{"compound": "YHfOF5", "space_group": "No. 26", "method": "DFT (r2SCAN)", "r2SCAN electronic dielectric constant": 2.99}
{"compound": "ThHfGe2C12", "space_group": "No. 156", "method": "DFT (PBEsol)", "atomic volume [Å³/atom]": 20.5}
{"compound": "Ba4PdAs2", "space_group": "No. 166", "method": "Boltzmann equation in r2SCAN+rVV10", "proportion of κ_L due to wave-like phonon tunnelling at room temperature (Boltzmann equation, r2SCAN) [%]": 9.96, "mean relative spectral width of the phonon modes at room temperature from Boltzmann transport theory at the r²SCAN level [%]": 4.19}
{"compound": "MgTe", "space_group": "No. 187", "method": "Boltzmann transport with scattering in proportion to the density of states (r2SCAN's bands fitted to HSE06's, with spin-orbit coupling)", "Seebeck coefficient S at 600 K and zero doping for a scattering rate proportional to the density of states [uV/K]": -41, "thermopower at 600 K for electron doping of 10²⁰ cm⁻³ in the DOS scattering model [uV/K]": -43, "thermoelectric power for 10²⁰ holes/cm³ at 600 K in the DOS scattering model [uV/K]": -37}
{"compound": "Y2ScAlN", "space_group": "No. 123", "system": "(001) slab", "method": "DFT (r2SCAN)", "surface energy γ [J m⁻²]": 1.42}
{"compound": "Sc3AsSe2", "space_group": "No. 71", "method": "DFT (r2SCAN)", "computed energy band gap [eV]": 0.00}
{"compound": "GdCuO2", "space_group": "No. 141", "method": "Boltzmann equation in the hybrid HSE06", "remark": "without scattering by spins", "anisotropy factor κ_lat(max)/κ_lat(min) at room temperature from the BTE with the HSE06 hybrid functional": 1.75, "HSE06 lattice thermal conductivity along the least conductive direction at room temperature [W m-1 K-1]": 4.50, "average lattice thermal conductivity at room temperature from the Boltzmann transport equation (HSE06) [W m-1 K-1]": 6.78}
{"compound": "wurtzite InSb", "space_group": "P63mc", "method": "HSE06 with spin-orbit coupling", "computed energy band gap [eV]": 0.10, "lab value": "InSb (cubic, F-43m): band gap = 0.18 eV (300 K)"}
{"compound": "Re3H", "space_group": "Immm", "system": "(013) surface", "method": "r2SCAN+rVV10", "work function φ [eV]": 4.87}
{"compound": "RbBaAsSe4", "space_group": "No. 62", "system": "(410) slab", "method": "r2SCAN+rVV10", "surface energy γ [J m⁻²]": 0.28}
{"compound": "MgMoO4", "space_group": "No. 216", "method": "DD-r2SCANH with spin-orbit coupling", "computed energy band gap [eV]": 9.20, "lab value": "MgMoO4 (C2/m): band gap = 4.97 eV (single crystal, optical absorption edge)"}
{"compound": "tetragonal perovskite PbVO3", "method": "r2SCAN+U", "magnetic moment per atom [μB per atom]": 0.00}